Simulation summary

| formula | symmetry | system | method | remark | result | expt. |
|---|---|---|---|---|---|---|
| Mn₂Sb₂Te₅ | P3̄m1 | ferromagnetic (101̄1) planes stacked antiferromagnetically | r2SCAN meta-GGA | doubtful: it includes the strain energy of another functional's geometry | energy relative to the ferromagnetic start -14.54 meV per Mn atom | - |
| ZnPbZr₂S₆ | Pmm2 | - | r2SCAN meta-GGA | - | hole mass (harmonic mean over directions) 0.822 m_e | - |
| 4H-GeC | P63mc | - | DFT (PBEsol) | - | theoretical smallest direct gap 3.126 eV | - |
| WPt2Te6 | - | sheet | HSEsol | - | theoretical band gap 0.00 eV | - |
| LaYAl₂O₆ | P4/mmm | - | DFT (PBE) | - | formation energy -3.26 eV per atom | - |
| TlPbI₂Br | P4/mmm | - | MACE-MPA-0 (machine-learned potential) | - | formation energy -0.79 eV per atom | - |
| Al3B3N5As | P3m1 | - | rev-vdW-DF2 | - | formation energy -0.29 eV per atom | - |
| Cu3Mn2SbO6 | C2/m | - | r2SCAN meta-GGA | - | magnetic moment 0.00 μB per atom | - |
| PbSiGe₂ | P3m1 | [11̄00] axis strained uniaxially by -0.8% | RPBE | doubtful: the k-mesh, or the interpolation on it, may be too coarse | density of states within about 0.2 eV of the Fermi level 0.130 states/eV per atom | - |
| ordered Sn₀.₇₅Si₀.₂₅O₂ | P3m1 | - | SevenNet-l3i5 (machine-learned potential) | - | formation energy -1.56 eV per atom | - |
| lead(II) oxide | - | two-dimensional crystal, uniaxially strained by +1% along a shortest lattice vector | SevenNet-0+D3(BJ) (machine-learned potential) | - | energy relative to the unstrained cell 0.395 meV/atom; uniaxial stress, positive in tension 0.383 N/m | - |
| ordered In₀.₆Al₀.₄As₀.₈Sb₀.₂ | R3m | - | DFT (PBE) | - | lattice constant a 4.303 Å; lattice constant c 53.06 Å; density 4.801 g/cm³; mean distance to the nearest neighbour 2.602 Å | - |
| Ga₂Al₂N₃As | Cm | - | SevenNet-0 (machine-learned potential) | - | volume 14.0 Å³ per atom | - |
| GdCuSb | P63/mmc | - | DFT (PBE) | - | magnetic moment 2.47 μB per atom | - |
| selenium | P3₁21 | - | r²SCAN+D3(BJ) | doubtful: it relaxed to a cell whose proportions differ from the given one's by over 8% | hole mass (harmonic mean over directions) 0.376 m_e | hole mass = 1.4 m_e (trigonal, density-of-states) |
| TaNbCN | R-3m | R-3m order with 25% unlike pairs | PET-MAD-S 1.6 (machine-learned potential) | - | volume 11.1 Å³ per atom | - |
| KCo₂SbAs | I4mm | [001] axis strained uniaxially by -1.5% | DFT (PBEsol) | - | volume 20.3 Å³ per atom | - |
| Fe₁₄CoNi | Cmmm | (001)-plane biaxial strain: -1% | DFT (PBEsol) | - | density of states within about 0.4 eV of the Fermi level 0.950 states/eV per atom; spin polarisation near the Fermi level 4.71 %; largest spin moment on one atom 2.376 μB; mean in-plane stress, positive in tension -4.005 GPa | - |
| ordered Hf₀.₄Zr₀.₆O₂ | C2/m | - | HSE06@PBE | - | theoretical band gap 5.50 eV | - |
| Ba₂SnTiO₆ | P4/mmm | (001)-plane biaxial strain: +3% | PET-OMat-S (machine-learned potential) | - | lowest optical phonon at the zone centre (negative if imaginary) -300.6 cm⁻¹ | - |
| Ti₃GeO₈ | P2/m | - | DFT (PBE) | - | volume 10.4 Å³ per atom | - |
| HgMnHfF7 | Cmcm | - | r2SCAN meta-GGA | - | magnetic moment 0.50 μB per atom | - |
| indium nitride | P6̄m2 | - | DFT (PBEsol) | - | density 8.251 g/cm³; mean distance to the nearest neighbour 2.355 Å; lattice constant a 3.209 Å; lattice constant c 2.907 Å; shortest distance from In to another atom 2.355 Å | InN (P63mc): density = 6.81 g/cm³ (298 K) |
| wurtzite AlP | P63mc | - | DFT-LDA | - | volume 20.1 Å³ per atom | - |
| GeBi₂Te₄ | - | two-dimensional crystal, in-plane ε_xx = ε_yy = -0.5% | DFT (PBEsol) | - | lowest optical phonon at the zone centre (negative if imaginary) 31.84 cm⁻¹ | - |
| YCd₃ | Fm3̄m | - | DFT (PBEsol) | without LO-TO splitting | highest zone-center phonon 161 cm⁻¹ | - |
| In₂AlPSb₂ | C2/m | - | DFT (PBE) | - | mean distance from the Al site to its 2 nearest neighbours 2.496 Å | - |
| KLaPbNbO₆ | F4̄3m | under 2.5 GPa pressure | MACE-MPA-0 (machine-learned potential) | - | volume 15.0 Å³ per atom | - |
| In4AlGa3P6As2 | Pm | -0.8% biaxial strain in the (001) plane | GFN1-xTB (tight binding) | - | energy relative to the unstrained cell 1.177 meV/atom; mean in-plane stress, positive in tension -0.985 GPa | - |
| 3R-molybdenum ditelluride | - | - | GW (G0W0@PBE) | - | theoretical smallest direct gap 1.477 eV | MoTe2 (P63/mmc): smallest direct gap = 1.06 eV (spectroscopic ellipsometry) |
| CsPbBrCl₂ | P4/mmm | [001] axis strained uniaxially by +1.5% | GW (G0W0@PBE) | - | theoretical band gap 2.70 eV | unstrained CsPbBrCl2 (alloy, Pnma): band gap = 2.88 eV |
| ordered Mg₀.₅Cd₀.₅Ag | Fm3̄m | - | RPBE | - | volume 19.6 Å³ per atom | volume = 18.29 Å³/atom (diffraction) |